Crystal; Space group; Functional; Volume [Å³ per atom]; observed
VTaO5; Pm, no. 6; DFT-PBEsol; 12.3; VTaO5 (Pnma): volume 16.19 Å³/atom (diffraction)